DFT results

* WCu3 (space group Pm-3m): DFT (r2SCAN) theoretical band-gap energy 0.00 eV
* AlNbO4 (space group F-43m), at 8 GPa: DFT (r2SCAN) theoretical band-gap energy 5.70 eV
* A15 PdTi₃: HISS+SOC theoretical band-gap energy 0.00 eV
* Pt₅Sn (space group P6̄2m): hybrid DFT (HSE06) theoretical band-gap energy 0.00 eV
* As₃Ga₇N₂P₂ (space group R3m): DFT (PBEsol) theoretical band-gap energy 0.00 eV
* ordered Cd₀.₂₅Zn₀.₇₅Se₀.₂₅Te₀.₇₅ (space group Amm2): HSE03 theoretical band-gap energy 1.56 eV
* ZnTe (space group F-43m), +2.4% uniaxial strain along [001], other dimensions held: revTPSS theoretical band-gap energy 1.39 eV [experiment: unstrained ZnTe (F-43m): band gap 2.26 eV (298 K)]
* H₂ILa (space group R3̄m): DFT (LDA) theoretical band-gap energy 2.00 eV
* BaCaAg2P2 (space group P-3m1): GW (G0W0@r²SCAN) theoretical band-gap energy 0.33 eV
* PPd₂ (space group Fm3̄m): SG4 theoretical band-gap energy 0.00 eV
* ordered PtS₀.₅Se₀.₅ (space group P4̄m2), -2% [110] uniaxial strain: DFT (PBEsol) theoretical band-gap energy 0.23 eV
* CdAu2Al (space group Cm): vdW-DF3-opt1 theoretical band-gap energy 0.00 eV
* Co₃NPt (space group Pm3̄m): r²SCAN+rVV10 theoretical band-gap energy 0.00 eV
* wolframite-type ScNbO4 (space group P2/c), +2% biaxial strain in the (001) plane: r²SCAN0 theoretical band-gap energy 6.19 eV [experiment: unstrained ScNbO4 (monoclinic wolframite-type, P2/c): band gap 4.8 eV (powder, UV-vis diffuse reflectance)]
* MoNV (space group Imma): HSEsol theoretical band-gap energy 0.00 eV
* BeGe₂N₄Zn (space group I4̄), pressure: 3 GPa: BEEF-vdW theoretical band-gap energy 2.40 eV
* ordered Cd₀.₂Hg₀.₈Se₀.₈Te₀.₂ (space group I4̄m2): HISS theoretical band-gap energy 0.32 eV
* CdZn3S3Te (space group P3m1): HISS+SOC theoretical band-gap energy 0.30 eV
* Cd₂Se₃Zn (space group P3m1): hybrid DFT (HSE06) theoretical band-gap energy 1.58 eV [experiment: Cd2Se3Zn (alloy, P63mc): band gap 1.99 eV (295 K, photoluminescence)]
* BaCdO2 (space group Pnma), on the lattice of SrCdO2: DFT (LDA) theoretical band-gap energy 1.07 eV
* wurtzite zinc oxide: r²SCAN+rVV10 theoretical band-gap energy 1.19 eV [experiment: band gap 3.35 eV (300 K)]
* CoCu₃Ti₄ (space group P4mm): DFT (r2SCAN) theoretical band-gap energy 0.00 eV
* SrPtSn (space group P4/nmm): HISS theoretical band-gap energy 0.00 eV
* ordered Mg₀.₇₅Hg₀.₂₅O (space group P4/nmm): DFT (PBEsol) theoretical band-gap energy 0.00 eV